{"compound": "Hg2GeSe4", "space_group": "C2, no. 5", "method": "LDA", "unit cell dimension a [Å]": 7.966, "b [Å]": 11.11, "unit-cell parameter c [Å]": 5.632, "crystal density [g/cm³]": 7.438, "mean distance to the closest neighbouring atom [Å]": 2.457, "measured": "Hg2GeSe4 (tetragonal, low-temperature modification, I-4): density 7.2 g/cm³ (calculated from X-ray cell)"}
{"compound": "MoAl5", "space_group": "P6_322, no. 182", "method": "PBE", "density of states N(E) averaged over approximately EF ± 0.4 eV [states/eV per atom]": 0.198}
{"compound": "Pb3ZrTi2O9", "space_group": "Pmm2, no. 25", "method": "PBEsol", "V/N [Å3/atom]": 13}
{"compound": "CaCd2As2", "space_group": "P-3m1", "method": "PBEsol", "V/N [Å3/atom]": 24, "measured": "volume 23.99 Å³/atom (diffraction)"}
{"compound": "Cd3SeTe2", "space_group": "P-3m1, no. 164", "system": "at 1 GPa", "method": "optB86b-vdW", "V/N [Å3/atom]": 26}
{"compound": "ordered SnTiS3.5Se0.5", "space_group": "P3m1, no. 156", "method": "LDA", "density of states N(E) averaged over approximately EF ± 0.4 eV [states/eV per atom]": 0.450}
{"compound": "27R-carborundum", "method": "PBEsol", "unit cell dimension a [Å]": 3.078, "unit-cell parameter c [Å]": 68.00, "crystal density [g/cm³]": 3.221, "mean distance to the closest neighbouring atom [Å]": 1.885, "min. NN distance for Si [Å]": 1.884, "measured": "a = 3.073, c = 67.86 Å (27R), density 3.21 g/cm³ (27R)"}
{"compound": "VNbO4", "space_group": "Cmmm", "system": "+0.5% biaxial strain in the (100) plane", "method": "PET-OMat-S (machine-learned potential)", "E_strain [meV/atom]": 0.910, "mean biaxial stress (tension positive) [GPa]": 2.388}
{"compound": "ordered InTe0.5Se0.5", "system": "2D form", "method": "SevenNet-l3i5 (machine-learned potential)", "frequency of the lowest Γ-point optical mode (negative values denote imaginary frequencies) [cm-1]": 26.81}
{"compound": "AlNbC2", "space_group": "P-6m2", "method": "PBEsol", "formation energy [eV atom⁻¹]": 0.0}
{"compound": "Cu2InGaSe4", "space_group": "I-4", "system": "-1.5% biaxial strain in the (100) plane", "method": "PBEsol", "V/N [Å3/atom]": 23}
{"compound": "cobalt monoaluminide", "space_group": "C2/m, no. 12", "system": "(010) in-plane biaxial strain of +2%", "method": "PBE", "net spin moment [μB/atom]": 0.1}